With PET-OMat-S (machine-learned potential), we obtain for tetragonal Mg2Zn (I4/mcm) (remark: without LO-TO splitting) a highest phonon wavenumber at q = 0 (without LO–TO splitting) of 233 cm⁻¹.
Calculations on Rb2NaZnF6 (Fm-3m) with PET-MAD-S 1.6 (machine-learned potential) (remark: without LO-TO splitting) yield a highest phonon wavenumber at q = 0 (without LO–TO splitting) of 457 cm⁻¹.
With rVV10, we obtain for VS2 (P63mc) (remark: without LO-TO splitting) a highest phonon wavenumber at q = 0 (without LO–TO splitting) of 413 cm⁻¹. In the lab, VS2 (P-3m1) shows a highest zone-centre phonon of 390 cm⁻¹ (powder, 5 K, far-infrared absorption in a CsI pellet).
Calculations on orthorhombic Al4As3N (Amm2) (+3% biaxial strain in the (010) plane, other dimensions held) with r2SCAN (remark: without LO-TO splitting) yield a highest phonon wavenumber at q = 0 (without LO–TO splitting) of 538 cm⁻¹.
Calculations on tetragonal Al4AsNP2 (P-4m2) with PET-MAD-S 1.6 (machine-learned potential) (remark: without LO-TO splitting) yield a highest phonon wavenumber at q = 0 (without LO–TO splitting) of 555 cm⁻¹.
With r2SCAN, we obtain for tetragonal HfRu2Si2 (I4/mmm) (remark: without LO-TO splitting) a highest phonon wavenumber at q = 0 (without LO–TO splitting) of 520 cm⁻¹.
With HISS, we obtain for tetragonal Ge2La2NbTi (P-4m2) (+1% biaxial strain in the (001) plane) (remark: without LO-TO splitting) a highest phonon wavenumber at q = 0 (without LO–TO splitting) of 262 cm⁻¹.
Calculations on cubic Al2NbTi (Fm-3m) with PBEsol (remark: without LO-TO splitting) yield a highest phonon wavenumber at q = 0 (without LO–TO splitting) of 309 cm⁻¹.
With HSE06, we obtain for SiC (P42/mnm) (remark: without LO-TO splitting) a highest phonon wavenumber at q = 0 (without LO–TO splitting) of 940 cm⁻¹. When SiC (3-layer polytype, F-43m) is measured, the highest zone-centre phonon is 795 cm⁻¹ (Raman).
Calculations on trigonal CaNiO6Ru (P312) (on the lattice of BaRuNiO6) with r2SCAN (remark: without LO-TO splitting) yield a highest phonon wavenumber at q = 0 (without LO–TO splitting) of 654 cm⁻¹.
With PET-OMat-S (machine-learned potential), we obtain for Mn2Co3In (Cmmm) (remark: without LO-TO splitting) a highest phonon wavenumber at q = 0 (without LO–TO splitting) of 300 cm⁻¹.
Calculations on Al5AsSb4 (Cm) with r2SCAN (remark: without LO-TO splitting) yield a highest phonon wavenumber at q = 0 (without LO–TO splitting) of 340 cm⁻¹.
Calculations on monoclinic CdHg2S4Zn (Cm) with HSE06 (remark: without LO-TO splitting) yield a highest phonon wavenumber at q = 0 (without LO–TO splitting) of 310 cm⁻¹.
With r2SCAN, we obtain for orthorhombic GeO2SiSr6 (Imm2) (remark: without LO-TO splitting) a highest phonon wavenumber at q = 0 (without LO–TO splitting) of 351 cm⁻¹.
Calculations on rhombohedral Cd2Te5Zn3 (R3m) with PET-OMAD-S (machine-learned potential) (remark: without LO-TO splitting) yield a highest phonon wavenumber at q = 0 (without LO–TO splitting) of 194 cm⁻¹.
Calculations on cubic HfK2O6Te (Fm-3m) (-2.4% uniaxial strain along [001]) with r²SCAN+D3(BJ) (remark: without LO-TO splitting) yield a highest phonon wavenumber at q = 0 (without LO–TO splitting) of 899 cm⁻¹.
Calculations on rhombohedral As6In7N (R3) with PET-OMat-S (machine-learned potential) (remark: without LO-TO splitting) yield a highest phonon wavenumber at q = 0 (without LO–TO splitting) of 424 cm⁻¹.
With r2SCAN, we obtain for cubic GeMnRhTi (F-43m) (+1.6% biaxial strain in the (001) plane, other dimensions held) (remark: without LO-TO splitting) a highest phonon wavenumber at q = 0 (without LO–TO splitting) of 260 cm⁻¹.
With HSE06, we obtain for tetragonal GePb3Se4 (P4/mmm) (remark: without LO-TO splitting) a highest phonon wavenumber at q = 0 (without LO–TO splitting) of 163 cm⁻¹.
With r2SCAN, we obtain for monoclinic Ag2CdSeSiTe3 (Cm) (-1.2% biaxial strain in the (100) plane) (remark: without LO-TO splitting) a highest phonon wavenumber at q = 0 (without LO–TO splitting) of 381 cm⁻¹.
With SevenNet-l3i5+D3(BJ) (machine-learned potential), we obtain for tetragonal As4In5P (I-4m2) (+2.4% biaxial strain in the (001) plane, other dimensions held) (remark: without LO-TO splitting) a highest phonon wavenumber at q = 0 (without LO–TO splitting) of 306 cm⁻¹.
Calculations on tetragonal CuGa2Ta (P4/mmm) with PBEsol (remark: without LO-TO splitting) yield a highest phonon wavenumber at q = 0 (without LO–TO splitting) of 240 cm⁻¹.
Calculations on orthorhombic BiCuS4Zr (Imma) (at 2 GPa) with SevenNet-0 (machine-learned potential) (remark: without LO-TO splitting) yield a highest phonon wavenumber at q = 0 (without LO–TO splitting) of 331 cm⁻¹.
Calculations on Al2N (R-3m) with r²SCAN+D3(BJ) (remark: without LO-TO splitting) yield a highest phonon wavenumber at q = 0 (without LO–TO splitting) of 610 cm⁻¹.
With r²SCAN+rVV10, we obtain for monoclinic GePdS4 (P2/m) (at 8 GPa) (remark: without LO-TO splitting) a highest phonon wavenumber at q = 0 (without LO–TO splitting) of 373 cm⁻¹.
With HSE06, we obtain for rhombohedral CaCuZn2 (R3m) (remark: without LO-TO splitting) a highest phonon wavenumber at q = 0 (without LO–TO splitting) of 207 cm⁻¹.
Calculations on Ag2CdGeS2Se2 (Fmm2) (on the lattice of Ag2CdSnS2Se2) with SevenNet-l3i5 (machine-learned potential) (remark: without LO-TO splitting) yield a highest phonon wavenumber at q = 0 (without LO–TO splitting) of 295 cm⁻¹.
With HSE06, we obtain for tetragonal BaMnP2Rh (I-4m2) (remark: without LO-TO splitting) a highest phonon wavenumber at q = 0 (without LO–TO splitting) of 412 cm⁻¹.
With r2SCAN, we obtain for orthorhombic CdHg3S5Zn (Imm2) (at 2 GPa) (remark: without LO-TO splitting) a highest phonon wavenumber at q = 0 (without LO–TO splitting) of 301 cm⁻¹.
Calculations on BaInGa3 (I-4m2) (+2% biaxial strain in the (001) plane) with HSE06 (remark: without LO-TO splitting) yield a highest phonon wavenumber at q = 0 (without LO–TO splitting) of 201 cm⁻¹.
With GFN1-xTB (tight binding), we obtain for orthorhombic AlAs5Ga2In2 (Imm2) (remark: without LO-TO splitting) a highest phonon wavenumber at q = 0 (without LO–TO splitting) of 372 cm⁻¹.
Calculations on monoclinic CaF5Zn (C2/c) (on the lattice of SrZnF5) with PET-MAD-S 1.6 (machine-learned potential) (remark: without LO-TO splitting) yield a highest phonon wavenumber at q = 0 (without LO–TO splitting) of 491 cm⁻¹.